Computed values

* (11-20) ordered Cd0.5Zn0.5Te surface in P3m1, 6.6 Å film: PBE0@PBE E_vac − E_CBM 2.94 eV
* ZnCd2Ga2GeO8 in Cm: DFT-PBE volume per atom 12.2 A^3/atom
* TaWMo2Se8 in Pmm2, neutral W-on-Mo antisite (site 1 of 2), 24-atom cell: PBE+D3(BJ) average outward breathing displacement of the defect's nearest neighbours 0.001 Å, largest displacement of a host atom 0.021 Å
* 2H-Ag, neutral native Ag interstitial (Ag_{i}), 36-atom cell: DFT-PBEsol (remark: doubtful) electronic DOS in a window of about ±0.4 eV centered on the Fermi energy 0.257 states/eV per atom
* Y3Al2InN6 in P3m1: SevenNet-0 (machine-learned potential) volume per atom 15.5 A^3/atom
* (1 1 0) SnP surface in I4mm, 5.4 Å film: DFT-PBEsol mean nearest-neighbour distance 2.640 Å, film thickness measured between the outermost atomic centers 3.022 Å, shortest interatomic distance 2.640 Å
* (11-20) TaVC2 surface in R-3m, 4.6 Å film: BLYP electron work function 3.60 eV
* (1 1 0) rock salt MgO surface, 11.9 Å film: PBE+D3 E_vac − E_CBM 2.16 eV; vs lab value: MgO (Fm-3m): electron affinity = 1 eV
* HfTi2Nb3C3N3 in Cm: DFT-PBEsol (remark: doubtful: the cell and its end members may not have kept one structure) mixing energy relative to HfTi2Nb3N6 and HfTi2Nb3C6 in the C2/m structure -50.71 meV/atom
* CsVF4 in P-62m: DFT (LDA) (remark: doubtful: it includes the strain energy of another functional's geometry) formation energy -3.07 eV atom⁻¹
* (11-20) NiPd surface in R-3m, 8.1 Å film: PW91 electronic DOS in a window of about ±0.2 eV centered on the Fermi energy 1.689 states/eV per atom, spin polarisation near the Fermi level -74.41 %, maximum atom-resolved spin moment 0.957 μ_B
* InSe in R3m, freestanding sheet, 2 layers: PBE+D3(BJ) E_vac − E_CBM 4.56 eV; vs lab value: InSe (layered, R3m): electron affinity = 4.45 eV (few layers)
* TaNb3P4 in C2: DFT-PBEsol ρ 7.800 g/cm³, mean nearest-neighbour distance 2.515 Å, unit-cell edge length a 4.693 Å, lattice parameter b 11.28 Å, c-axis length 4.693 Å, interaxial angle β in the conventional cell 90.08 degrees
* theta-Al2O3 in C2/m: HSE06@PBE calculated electronic band gap 6.29 eV; vs lab value: band gap = 7.4 eV (θ)
* brucite MgH2O2 in P-3m1, freestanding sheet, 5 layers: PBEsol+D3 (remark: doubtful) calculated direct gap Eg,dir 4.167 eV
* (11-20) Al2CTe surface in R3m, 7.3 Å film: DFT-PBEsol E_vac − E_CBM 3.95 eV
* MgInAlO4 in R3m, neutral native Al interstitial (Al_{i}), 28-atom cell, from the pure elements: DFT-r2SCAN (remark: doubtful: it includes the strain energy of another functional's geometry) energy of formation 4.13 eV
* TiTaC2 in R-3m: DFT-PBE electronic DOS in a window of about ±0.4 eV centered on the Fermi energy 0.289 states/eV per atom
* (0 0 1) α-cristobalite SiO2 surface in P41212, 8.8 Å film: rev-vdW-DF2 E_vac − E_CBM 4.29 eV; vs lab value: SiO2 (amorphous): electron affinity = 0.9 eV (300 K, approximate)
* (0 1 0) Li5AlO4 surface in Pmmn, 6.4 Å film: TPSS E_vac − E_CBM 1.43 eV
* HgZnSeTe in P3m1: PBE+D3(BJ) C44 11.56 GPa, Poisson's ratio from the Hill-averaged bulk and shear moduli 0.381, longitudinal wave speed cL in a polycrystal 3.247 km s⁻¹, polycrystalline shear wave velocity 1.423 km s⁻¹, elastic Debye temperature θD 155.2 K
* FeCo5 in P-6m2: DFT-PBEsol volume per atom 10.5 A^3/atom
* HfZr3Ti2N6 in P-3m1: RPBE electronic DOS in a window of about ±0.4 eV centered on the Fermi energy 0.342 states/eV per atom
* Sb2STe2 in C2/m, sheet, 2 layers: PBE+D3(BJ) valence band maximum below the vacuum level 4.82 eV